formula	symmetry	experiment	functional	shear modulus G [GPa]	elastic modulus [GPa]
C3Mo2Ta	P63/mmc, hexagonal	-	PBEsol	212	532
AlGeS	R-3m	-	r²SCAN+D4	25	62
příbramite (CuSbSe2)	Pnma	Young's modulus 53 GPa	r²SCAN	23	59
Na5InC12(BH4)2	P21/m, monoclinic	-	r²SCAN+rVV10	44	107
TiW4	I4/mmm, tetragonal	-	r²SCAN	114	299
B3Mo3Ni	Cmcm, orthorhombic	-	r²SCAN	202	500
C2S2SnTa2V	R-3m, rhombohedral	-	r²SCAN	51	136
Cs2RbBi2Ta3O12	C2/m	-	r²SCAN+rVV10	25	64